Task: estimate the optB88-vdW result for Co2NiB (Pnma).
Answer: net magnetization 0.6 μB/atom

Task: estimate the vdW-DF-C09 result for WSSe (P-3m1) (P-3m1 order with 0% unlike pairs).
Answer: computed energy gap 0.8 eV
In the lab, WSSe (P3m1) shows an optical gap of 1.9 eV (film, 1 layer, 0 K, photoluminescence).

Q: What does SCAN give for B2 RuNb?
A: The E_f is -0.2 eV atom⁻¹.

Q: What does PBE+rVV10L give for Co8NbW2Ti (R3m)?
A: The DOS within ~0.4 eV of E_F is 1.482 states/eV per atom, the spin polarization around the Fermi energy is -11.75 % and the largest on-site spin moment is 0.466 Bohr magnetons.